Simulation summary

Within revTPSS, Ni4SiGe3 in Pm is found to have a volume of 12.4 Å³ per atom.

Within MACE-MPA-0 (machine-learned potential), Ta₃Ti₂C₅ in C2/m (+0.75% uniaxial deformation along [010]) is found to have a volume of 10.8 Å³ per atom.

Within PBEsol, TiNbO₄ in Cmmm (under biaxial strain of -1% in the (100) plane) is found to have a volume of 10.8 Å³ per atom.

Within PBE, PbBiO₂Cl in Cmcm (under biaxial strain of -1% in the (100) plane) is found to have a volume of 20.6 Å³ per atom. Measurements on unstrained PbBiO2Cl (Cmcm) find a volume of 19.49 Å³/atom (diffraction).